Within r²SCAN with independent particles and G0W0's gap, orthorhombic Ta2O3Cl3 (space group No. 47) (gap: G0W0, wavelength: 589, thickness: 500) is found to have an absorption coefficient at 589 nm of 0.00 per μm, a photovoltaic efficiency limit for an absorber thickness of 500 nm of 3.3 % and an ε_∞ (IPA) of 3.43.
Within HSE06, monoclinic IrPt3S8 (space group No. 10) is found to have a calculated E_g of 0.52 eV.
tetragonal InCdAgSiP2S2 (space group No. 113) was studied in r2SCAN, where its formation energy from the elements equals -0.44 eV per atom.
cubic Sn4Ru3Sb3 (space group No. 229) was studied in r2SCAN, where its volume per atom equals 20.7 Å³/atom.
HfZrCu2 (space group P4mm) was studied in r2SCAN, where its formation energy from the elements equals -0.14 eV per atom.
Experimentally, Li2O2 (P63/mmc) has a bulk modulus of 94.77 GPa (powder, synchrotron XRD in a diamond anvil cell to 57 GPa). Within r2SCAN, hexagonal lithium peroxide (space group No. 194) is found to have a B_0 of 81 GPa.
Within r2SCAN, a (11-20) slab of rhombohedral Ga6ON5 (space group No. 160) is found to have a surface energy per unit area of 1.74 J/m².
HfRhIr2 (space group P4/mmm) was studied in r²SCAN, with independent particles, where its k_film(193 nm) equals 2.46, its n (film, λ = 193 nm) equals 1.33 and its film thickness required to reach an optical density of 3 at 193 nm equals 45 nm.
Within Boltzmann transport with scattering in proportion to the density of states (r²SCAN's bands fitted to HSE06's, with spin-orbit coupling), tetragonal Bi2SnCa (space group No. 122) (temperature: 300, bands: hse06, doping: 20) is found to have a Seebeck coefficient at 300 K and an electron concentration of 10²⁰ cm⁻³ with a scattering rate proportional to the density of states of 21 μV/K and a Seebeck coefficient at 300 K and a hole concentration of 10²⁰ cm⁻³ (scattering rate proportional to the DOS) of 24 μV/K.
Within r²SCANh, trigonal ZrBaSb2O6 (space group No. 164) is found to have an ε_s of 10.5.
The (111) surface of TiPtPb (space group F-43m) was studied in r2SCAN, where its surface energy per unit area equals 1.41 J/m².
Within HSE06, orthorhombic Sr2OBr2 (space group No. 72) is found to have a calculated smallest direct gap of 4.78 eV.
Within HSE06, tetragonal Ru2B (space group No. 136) is found to have a net magnetic moment μ of 1.00 μ_B/atom.
Within Boltzmann equation in r²SCAN, β-tin tungstate (temperature: 300) is found to have an average frequency-normalised phonon linewidth at 300 K (Boltzmann transport, r2SCAN) of 11.10 %.
trigonal CdHgAu (space group No. 156) was studied in r²SCAN+rVV10, where its formation energy from the elements equals 0.00 eV per atom.
Within HSE06, MgSn4Se5 (space group I4/m) is found to have a calculated E_g of 0.56 eV.
tetragonal MoLa2O6 (space group No. 142) was studied in strained cells' levels (r²SCAN, without spin-orbit coupling), where its deformation potential constant E_1 for electrons equals 3.0 eV.
tetragonal In3As2P (space group No. 119) was studied in r²SCAN+rVV10, where its volume per atom equals 27.2 Å³/atom.
Sr2CaP2 (space group Cmc21) was studied in HSE06, where its calculated smallest direct gap equals 2.11 eV.
Within phonons at Γ and the response to a field (r²SCAN), monoclinic HgCu2SiTe2S2 (space group No. 5) is found to have a static dielectric constant used in AMSET of 15.4 and an effective polar-optical-phonon (POP) energy of 16 meV.
Within the Boltzmann equation for a metal (r²SCAN, scaled by Ziman's formula, with PBEsol's spin-orbit correction), tetragonal Cu2BaKSb2 (space group No. 99) is found to have a phonon contribution to the resistivity at 77 K from Ziman's formula with the r2SCAN functional and any spin-orbit coupling (SOC) correction of 17.21 μΩ-cm.
Experimentally, BeLiP (anti-PbFCl type, P4/nmm) has a density of 1.98 g/cm³. hexagonal BeLiP (space group No. 186) was studied in r²SCAN+rVV10, where its density equals 2.09 g cm⁻³, its ΔE vs. competing phases equals 73 meV per atom and its energy of cohesion equals 3.61 eV per atom.
Within r2SCAN, monoclinic VTa3Sr4O12 (space group No. 12) is found to have a formation energy from the elements of -3.20 eV per atom.
Within G₀W₀@r²SCAN (with r²SCAN's spin-orbit coupling added), orthorhombic In2SrAsP (space group No. 62) is found to have a calculated lowest direct energy gap at the G0W0 level including spin–orbit interaction of 0.69 eV and a calculated G₀W₀+SOC gap difference E_g(direct) − E_g(fundamental) of 0.00 eV.